Crystal	Space group	Case	Method	Remark	Result	experiment
wurtzite cadmium monosulfide	-	-2.4% isotropic strain within the (0001) plane	DFT-PBE	doubtful	relative permittivity εr (electronic contribution, averaged over directions) 6.132; long-wavelength index of refraction (isotropic average) 2.476	unstrained CdS (greenockite, P63mc): refractive index = 2.506 (at 589 nm); unstrained CdS (wurtzite, P63mc): electronic permittivity = 5.4
cubic aluminum monophosphide	-	-	DFT-PBEsol	-	relative permittivity εr (electronic contribution, averaged over directions) 8.371; long-wavelength index of refraction (isotropic average) 2.893; Δn (ne − no) 0.000	electronic permittivity = 7.54, refractive index = 3 (zincblende, 300 K)
wurtzite ZnTe	P63mc	-	DFT-PBEsol	doubtful	relative permittivity εr (electronic contribution, averaged over directions) 8.817	ZnTe (sphalerite, F-43m): electronic permittivity = 7.28
cubic lithium iodide	-	P = 2 GPa	DFT-PBEsol	-	relative permittivity εr (electronic contribution, averaged over directions) 4.574; long-wavelength index of refraction (isotropic average) 2.139; Δn (ne − no) 0.000	LiI (Fm-3m) at ambient pressure: electronic permittivity = 3.8 (tabulated); LiI (NaCl type, Fm-3m) at ambient pressure: refractive index = 1.96 (single crystal, at 470 nm)
perovskite BaZrS3	Pnma	+1% biaxial strain in the (100) plane	DFT-PBEsol	doubtful	relative permittivity εr (electronic contribution, averaged over directions) 8.179; long-wavelength index of refraction (isotropic average) 2.860	-
Sr4As2O	I4/mmm, #139	+1.5% axial strain in the [110] direction	DFT-PBEsol	doubtful	relative permittivity εr (electronic contribution, averaged over directions) 8.633	-
ZnCdSSe	R3m, #160	-	DFT-PBEsol	doubtful	relative permittivity εr (electronic contribution, averaged over directions) 6.981; long-wavelength index of refraction (isotropic average) 2.642	-
Th2N2Se	I4/mmm, #139	at the lattice parameters of Th2N2Te	DFT-PBEsol	-	relative permittivity εr (electronic contribution, averaged over directions) 8.745; long-wavelength index of refraction (isotropic average) 2.957	-
scandium indium nitride Sc5InN6	C2/m, #12	-	DFT-PBEsol	doubtful	relative permittivity εr (electronic contribution, averaged over directions) 10.47; long-wavelength index of refraction (isotropic average) 3.236	-
lanthanum nickel zinc oxide La2NiZnO6	R-3, #148	+3% axial strain along [0001] at fixed cross-section	DFT-PBEsol	doubtful	relative permittivity εr (electronic contribution, averaged over directions) 10.15; long-wavelength index of refraction (isotropic average) 3.186	-
Cu2InScO4	P-3m1	-	DFT-PBEsol	doubtful	relative permittivity εr (electronic contribution, averaged over directions) 5.781; long-wavelength index of refraction (isotropic average) 2.404	-
ordered MoS0.5Se1.5	P3m1, #156	+0.75% isotropic strain within the (0001) plane	PBE+D3(BJ)	doubtful	relative permittivity εr (electronic contribution, averaged over directions) 14.17; long-wavelength index of refraction (isotropic average) 3.764	-